r²SCAN+U predicts that VBO3 (vanadium borate) (P2_1/m, no. 11) has a net magnetic moment μ of 0.40 μ_B/atom. As measured, VBO3 (R-3c) has a saturation moment per atom of 0.362 μB (single crystal, static magnetisation).
r2SCAN meta-GGA gives Co4Ga8Sr (I4/mmm, no. 139) a net magnetic moment μ of 0.41 μ_B/atom.
r2SCAN meta-GGA gives Sc2VCo2 (C2/c) a net magnetic moment μ of 0.01 μ_B/atom.
r²SCAN+U gives B2CdCu2O6 (P2_1/c, no. 14) a net magnetic moment μ of 0.00 μ_B/atom.
r2SCAN meta-GGA predicts that Au2CoSc3 (P4/mmm, no. 123) has a net magnetic moment μ of 0.00 μ_B/atom.
r2SCAN meta-GGA predicts that Y2CoNi (Amm2) has a net magnetic moment μ of 0.00 μ_B/atom.
r²SCAN+U predicts that CrInNa2O4 (P2/m, no. 10) has a net magnetic moment μ of 0.00 μ_B/atom.
r²SCAN+U gives CaFeLaMoO6 (Pc, no. 7) a net magnetic moment μ of 0.30 μ_B/atom.